Simulation summary

Al2TaZn (I4/mmm) was studied in rSCAN, where its calculated Eg equals 0.00 eV.
Within HSE06, YScCu2O2Te2 (P4mm) (on the lattice of YScCu2O2Se2) is found to have a calculated Eg of 1.61 eV.
Br2Fr2K2O (I4/mmm) was studied in r2SCAN, where its calculated Eg equals 1.40 eV.
Within evGW@r2SCAN, Au2F8LiNa (C2/m) (ε_biax = +3.6% in the (001) plane, all other strains zero) is found to have a calculated Eg of 8.20 eV.
Within optB88-vdW, HfSe6SnZr (P312) is found to have a calculated Eg of 0.00 eV.
Nb2Ti6VZn3 (Cmmm) ((001) in-plane biaxial strain of -2.4%) was studied in PBEsol, where its calculated Eg equals 0.00 eV.
In the lab, TiAl (phase not stated) shows a band gap of 0 eV (metallic, no gap). gamma-TiAl (P4/mmm) was studied in LDA (VWN), where its calculated Eg equals 0.00 eV.
Within DD-r2SCANH+SOC, AsCd2ClI2Mg (Pm) (in the MgZn2AsClI2 lattice) is found to have a calculated Eg of 2.31 eV.
Cu2HgSe4Ti (I-42m) was studied in BLYP, where its calculated Eg equals 0.16 eV.
As measured, unstrained Y2S3 (monoclinic, P21/m) has a band gap of 2.58 eV. yttrium(III) sulfide (C2/c) (in the Sc2S3 lattice) was studied in TASK, where its calculated Eg equals 1.96 eV.
InAl3P3Sb (P3m1) (on the lattice of InAl3P3As) was studied in r2SCAN, where its calculated Eg equals 0.60 eV.
normal spinel magnesium aluminum oxide (+2% axial strain along [110] at fixed cross-section) was studied in HSE06, where its calculated Eg equals 6.89 eV.
When unstrained CdTe (cubic, F-43m) is measured, the band gap is 1.44 eV (direct). zincblende cadmium telluride (+2% strain applied along the [001] axis) was studied in TASK, where its calculated Eg equals 1.86 eV.
Within HSEsol, S5Sn4 (I4/m) is found to have a calculated Eg of 0.00 eV.
AlInN5Sc3 (R3m) was studied in HSE06, where its calculated Eg equals 1.99 eV.
When unstrained PbTe (rock salt, Fm-3m) is measured, the band gap is 0.19 eV (4 K, earlier experiment). Within HSE06, lead(II) telluride (P63/mmc) (+1.6% strain applied along the [11-20] axis) is found to have a calculated Eg of 0.34 eV.
Ag2AlGaTe6Zn2 (P1) was studied in r2SCAN50, where its calculated Eg equals 3.55 eV.
Within DD-r2SCANH, LaSbO4 (C2/c) (on the lattice of LaBiO4) is found to have a calculated Eg of 4.77 eV.
CdMg3Se4 (R-3m) was studied in HSE06, where its calculated Eg equals 1.92 eV.
AgAsGa2Te2 (I-4m2) was studied in HSE06, where its calculated Eg equals 0.69 eV.
Within rSCAN, Cd3PbSe2Te2 (Amm2) is found to have a calculated Eg of 1.17 eV.
MgHg6Te7 (R3m) (-0.8% uniaxial strain along [0001]) was studied in HISS, where its calculated Eg equals 0.51 eV.
Within HSE06, Sr2Au2InAg (P1) is found to have a calculated Eg of 0.00 eV.
Sn2AsSe (R-3m) (on the lattice of Sn2AsTe) was studied in WC, where its calculated Eg equals 0.00 eV.